NbP2S8 (P-4n2): theory against experiment

Volume
- calculated, HSE06: 26.24 Å³/atom
- calculated, r2SCAN: 25.45 Å³/atom
- experiment: 23.78 Å³/atom (diffraction)